Compound & Space group & System & Theory & Result & experiment \\
\hline
A-type yttrium oxide & - & at a pressure of 3 GPa & PBE & lattice parameter along the a axis 3.652 angstrom; cell parameter along the c axis 5.829 angstrom; mass per unit volume 5.568 g/cm³; mean NN distance 2.268 angstrom; mean distance d_avg of the 7 nearest atoms from the Y site 2.369 angstrom & Y2O3 (bcc, Ia-3) at ambient pressure: density 5.03 g/cm³ \\
wurtzite silicon carbide & - & - & PBEsol & lattice parameter along the a axis 3.075 angstrom; cell parameter along the c axis 5.047 angstrom; mass per unit volume 3.221 g/cm³; mean NN distance 1.883 angstrom; shortest bond length from C to its first coordination sphere 1.883 angstrom; largest C–ligand distance in the first coordination shell 1.897 angstrom & a = 3.081, c = 5.039 Å (α, wurtzite), density 3.2 g/cm³ (2H wurtzite, single crystal, X-ray density, X-ray diffraction) \\
SnGeO2 & Cmc21, #36 & at a pressure of 4.5 GPa & rev-vdW-DF2 & lattice parameter along the a axis 4.571 angstrom; unit-cell edge length b 4.792 angstrom; cell parameter along the c axis 10.79 angstrom; mass per unit volume 6.276 g/cm³; mean NN distance 1.989 angstrom; shortest bond length from Sn to its first coordination sphere 2.164 angstrom & - \\
Sn2Si3Ge4C & P3m1, #156 & at a pressure of 4 GPa & PBE & lattice parameter along the a axis 3.870 angstrom; cell parameter along the c axis 16.37 angstrom; mass per unit volume 4.882 g/cm³; mean NN distance 2.324 angstrom; shortest bond length from Sn to its first coordination sphere 2.535 angstrom; largest Sn–ligand distance in the first coordination shell 2.614 angstrom & - \\
Zr3Si3N8 & C2, #5 & at a pressure of 8 GPa & r2SCAN & lattice parameter along the a axis 9.157 angstrom; unit-cell edge length b 7.302 angstrom; cell parameter along the c axis 6.623 angstrom; mass per unit volume 4.890 g/cm³; mean NN distance 1.785 angstrom; shortest bond length from N to its first coordination sphere 1.690 angstrom & - \\
SrNi2Ge2O7 & Cmcm, #63 & - & PBE+U & lattice parameter along the a axis 13.18 angstrom; unit-cell edge length b 7.695 angstrom; cell parameter along the c axis 6.952 angstrom & - \\
Sm2Mn13Ni4C2 & C2/m, #12 & - & PBE & lattice parameter along the a axis 9.640 angstrom; unit-cell edge length b 8.575 angstrom; cell parameter along the c axis 6.508 angstrom; angle β between the conventional lattice vectors a and c 97.90 deg & - \\
NiCu4Al2 & R3m, #160 & - & PBE & lattice parameter along the a axis 2.683 angstrom; cell parameter along the c axis 42.93 angstrom; mass per unit volume 6.830 g/cm³; mean NN distance 2.542 angstrom; shortest bond length from Ni to its first coordination sphere 2.458 angstrom; largest Ni–ligand distance in the first coordination shell 2.683 angstrom & - \\
Rb2KMnF6 & I4/mmm & - & PBE+U & lattice parameter along the a axis 6.290 angstrom; cell parameter along the c axis 9.340 angstrom & a = 6.101, c = 9.16 Å (tetragonal distorted elpasolite) \\
AuCoAs & P-62m, #189 & - & PBEsol & lattice parameter along the a axis 7.263 angstrom; cell parameter along the c axis 2.946 angstrom; mass per unit volume 12.25 g/cm³; mean NN distance 2.511 angstrom; shortest bond length from Co to its first coordination sphere 2.520 angstrom; largest Co–ligand distance in the first coordination shell 2.946 angstrom & - \\
indium monotelluride & P63/mmc, #194 & - & r2SCAN & lattice parameter along the a axis 4.302 angstrom; cell parameter along the c axis 7.645 angstrom; mass per unit volume 6.571 g/cm³; mean NN distance 3.134 angstrom & InTe (I4/mcm): density 6.29 g/cm³ (298 K) \\
Pb2ZrSnO6 & P4/mmm, #123 & - & PBE & lattice parameter along the a axis 4.161 angstrom; cell parameter along the c axis 8.236 angstrom; mass per unit volume 8.388 g/cm³; mean NN distance 2.231 angstrom & - \\
antimony selenoiodide & Pnma, #62 & ε_[100] = -0.5%, uniaxial & PBE+D3(BJ) & lattice parameter along the a axis 8.585 angstrom; unit-cell edge length b 4.112 angstrom; cell parameter along the c axis 10.41 angstrom; mass per unit volume 5.921 g/cm³; mean NN distance 2.819 angstrom; shortest bond length from I to its first coordination sphere 3.154 angstrom & SbSeI (Pnma): a = 8.708, b = 4.131, c = 10.422 Å (on the paper's own axes); unstrained SbSeI (Pnma): density 5.88 g/cm³ (298 K, X-ray) \\
GeSiSb2O & Cc, #9 & ε_[001] = +2%, uniaxial & PBEsol & lattice parameter along the a axis 11.28 angstrom; unit-cell edge length b 6.539 angstrom; cell parameter along the c axis 6.569 angstrom; mass per unit volume 4.939 g/cm³; mean NN distance 2.081 angstrom; shortest bond length from O to its first coordination sphere 1.657 angstrom & - \\
Sc2GeSiO7 & Cm, #8 & - & PBEsol & lattice parameter along the a axis 6.477 angstrom; unit-cell edge length b 8.612 angstrom; cell parameter along the c axis 4.823 angstrom; mass per unit volume 3.824 g/cm³; mean NN distance 1.753 angstrom; angle β between the conventional lattice vectors a and c 102.4 deg & - \\
MnFeCo3Ni3 & P4mm, #99 & - & PBEsol & lattice parameter along the a axis 3.483 angstrom; cell parameter along the c axis 6.959 angstrom; mass per unit volume 9.119 g/cm³; mean NN distance 2.446 angstrom; shortest bond length from Co to its first coordination sphere 2.427 angstrom; largest Co–ligand distance in the first coordination shell 2.469 angstrom & - \\
Hf4S5Te3 & Pm, #6 & - & PBE+D3(BJ) & lattice parameter along the a axis 6.392 angstrom; unit-cell edge length b 3.703 angstrom; cell parameter along the c axis 12.51 angstrom; mass per unit volume 7.058 g/cm³; mean NN distance 2.611 angstrom; angle β between the conventional lattice vectors a and c 92.42 deg & - \\
Nb4CN3 & Cmm2, #35 & - & LDA & lattice parameter along the a axis 5.663 angstrom; unit-cell edge length b 5.883 angstrom; cell parameter along the c axis 5.092 angstrom; mass per unit volume 8.332 g/cm³; mean NN distance 2.204 angstrom & - \\
PbTiCl6 & R3 & +1% biaxial strain in the (0001) plane & rev-vdW-DF2 & lattice parameter along the a axis 6.865 angstrom; mass per unit volume 3.482 g/cm³; mean NN distance 2.419 angstrom; shortest bond length from Cl to its first coordination sphere 2.337 angstrom; largest Cl–ligand distance in the first coordination shell 2.386 angstrom; (0001) out-of-plane strain -0.591 % & - \\
CuMnSb & I-4m2, #119 & +0.75% (110) biaxial strain & PBEsol & lattice parameter along the a axis 4.236 angstrom; cell parameter along the c axis 5.983 angstrom; mass per unit volume 7.431 g/cm³; mean NN distance 2.593 angstrom; shortest bond length from Cu to its first coordination sphere 2.593 angstrom; largest Cu–ligand distance in the first coordination shell 2.593 angstrom & - \\
BAl5N5P & P3m1, #156 & ε_[0001] = +1.6%, uniaxial & LDA & lattice parameter along the a axis 3.098 angstrom; cell parameter along the c axis 15.42 angstrom; mass per unit volume 3.195 g/cm³; mean NN distance 1.843 angstrom; shortest bond length from B to its first coordination sphere 1.588 angstrom; largest B–ligand distance in the first coordination shell 1.588 angstrom & - \\
tungsten sulfoselenide & Cm, #8 & +2% (001) biaxial strain & PBE+D3(BJ) & lattice parameter along the a axis 5.685 angstrom; unit-cell edge length b 9.840 angstrom; cell parameter along the c axis 6.456 angstrom; mass per unit volume 8.474 g/cm³; mean NN distance 2.461 angstrom; shortest bond length from S to its first coordination sphere 2.414 angstrom & - \\
PtCo3Si4 & Amm2, #38 & +1.5% (010) biaxial strain & PBEsol & lattice parameter along the a axis 3.483 angstrom; unit-cell edge length b 5.549 angstrom; cell parameter along the c axis 9.835 angstrom; mass per unit volume 8.461 g/cm³; mean NN distance 2.349 angstrom; shortest bond length from Co to its first coordination sphere 2.312 angstrom & - \\
Al4PAs3 & Amm2, #38 & - & PBE & lattice parameter along the a axis 4.017 angstrom; unit-cell edge length b 8.031 angstrom; cell parameter along the c axis 11.35 angstrom; mass per unit volume 3.298 g/cm³; mean NN distance 2.438 angstrom; shortest bond length from Al to its first coordination sphere 2.411 angstrom & - \\